Calculated properties

r2SCAN predicts that BaIn2As2 (P2/m) has an a-axis lattice thermal conductivity at 300 K (r2SCAN, phonon BTE) of 2.26 W m-1 K-1, a κ_lat,b (300 K, BTE, r2SCAN) of 3.29 W m-1 K-1, a r2SCAN BTE lattice thermal conductivity along c at 300 K of 2.10 W m-1 K-1, a phonon mean free path at 50% cumulative lattice thermal conductivity at 300 K (BTE, r2SCAN) of 37.3 nm, a direction-averaged phonon thermal conductivity of the isotopically pure crystal at 300 K from the Boltzmann transport equation with r2SCAN of 2.58 W m-1 K-1 and a fractional four-phonon contribution to the inverse lifetime of heat-carrying phonons at 300 K from Boltzmann transport theory at the r2SCAN level of 6.7 %.
PBE0 gives CaHf(BO3)2 (R-3) a static dielectric constant of 10.4.
r2SCAN+rVV10 predicts that DyBi2O4Br (P4/mmm) has a theoretical density of 8.79 g/cc and a formation energy with respect to competing phases of -82 meV atom⁻¹.
r2SCAN+rVV10 gives Pd4Pt4Sn (I4/mmm) an elastic shear modulus of 59 GPa and an E of 164 GPa.
Meep, on r2SCAN gives BaPd2Al5 (P4mm) a photomask dense-line image contrast of 94.3 % and a two-pitch best-focus delta of the mask of 14.2 nm.
r2SCAN+rVV10 predicts that the (100) surface of La3Sb2O (Pnma) has a surface energy of 0.95 J/m².
r2SCANh gives Cd2Sn2As3P (C2) a V/N of 27.4 Å³ per atom.
G₀W₀@r2SCAN predicts that Sn4SbTe7 (P-3m1) has a G0W0 band narrowing at the Fermi level (r2SCAN starting point) of -1 %, a G0W0 occupied bandwidth (r2SCAN starting point) of 7.94 eV and a Z(EF) from r2SCAN-based G0W0 of 0.727.
r2SCANh gives Mg2ZnTe3 (Cc) a magnetization M of 0.00 μ_B/atom.
r2SCAN predicts that MgAlAsSe (R3m) has a magnetization M of 0.00 μ_B/atom.
Boltzmann equation in r2SCAN+U gives Li4AlCr3O8 (P2/m) (remark: without scattering by spins) a lattice thermal conductivity anisotropy κ_max/κ_min at 300 K (r2SCAN+U, BTE) of 2.22, a lattice thermal conductivity along the least conductive direction at 300 K (r2SCAN+U) of 6.60 W m-1 K-1 and a κl,avg (300 K, phonon BTE, r2SCAN+U) of 11.69 W m-1 K-1.
HSE06 gives Li2ZrCl6 (P-31m) a calculated minimum direct band gap of 4.90 eV.
r2SCAN gives ZrTaB4 (P6/mmm) an intermediate-to-maximum principal plasma frequency ratio of 1, a solar absorptance of a flat surface of 34 %, a light transmittance τv of a layer of thickness 10 nm under daylight illumination of 30 %, a quasi-static Q_LSPR (−ε1/ε2) at 633 nm of 0.42, a reflectance at 633 nm of 59 % and a reflectance contrast between polarisations at 633 nm of 3 points.
r2SCAN+rVV10, from the Fermi surface gives zirconium tritelluride (ZrTe3) (P21/m) an average plasma frequency of 3.33 eV.
r2SCAN gives MnNi6Ge (Fm-3m) a width of the hyperbolic energy window of 0.00 eV, a chroma of 4, a CIE L* of 83, an a* value of -3, a b* of 3 and a minimum principal-axis plasma energy ħω_p,min of 4.02 eV.
r2SCAN gives Cu2In2SiS6 (Cc) an elastic shear modulus of 28 GPa and an E of 71 GPa.
r2SCAN predicts that Hf4GeN3 (P63/mmc) has an E_form of -1.56 eV/atom.
r2SCAN predicts that CdInAlTe4 (I-4) (temperature: 900, carriers: electrons, doping: 19) has an AMSET peak σS² along the most favourable axis divided by σS² along the least favourable axis at equal n-type doping and 900 K of 6.5, a maximum figure of merit zT under electron doping at 900 K using an assumed lattice thermal conductivity of 0.78, a conduction-band deformation potential of 1.1 eV and an electronic contribution to the dielectric constant as entered in AMSET of 7.9.
r2SCAN, with independent particles predicts that AgCuSe3 (C2/c) has an extinction coefficient κ of the film at a wavelength of 365 nm of 1.27 and a film RI at 365 nm of 2.46.
a model fitted to full electron-phonon transport (PBEsol, on bands fitted to HSE06's, with spin-orbit coupling) predicts that BeGeN2 (Pna21) (remark: not converged) has an optimised power factor S²σ for hole doping (directional mean, model calibrated on full matrix elements) of 22 μW/(cm K²).
Experiment gives MgZn2 (P63/mmc) a formation enthalpy of -32.7 kJ/mol (298 K, tin solution calorimetry). r2SCAN+rVV10 gives eta-MgZn2 (P63/mmc) an E_form of -0.16 eV/atom.
Experiment gives KCuZrSe3 (Cmcm) a band gap of 0.9 eV (powder, diffuse reflectance). DD-r2SCANH with spin-orbit coupling predicts that KCuZrSe3 (Cmcm) has a calculated E_gap of 1.08 eV.
HSE06 predicts that SnVO4 (Cmmm) has a MFP below which phonons contribute 50% of κ_lat at 300 K (HSE06, BTE) of 24.4 nm, a four-phonon scattering fraction for heat-carrying phonons at 300 K (BTE, HSE06) of 8.3 % and a κL/κL,bulk for a grain size of 50 nm (HSE06, 300 K) of 58.7 %.
a fit to the RPA's screening (on r2SCAN's bands) predicts that AgIn2PSe2 (I-4m2) has a range-separation parameter of the model dielectric function of 1.17 Å⁻¹.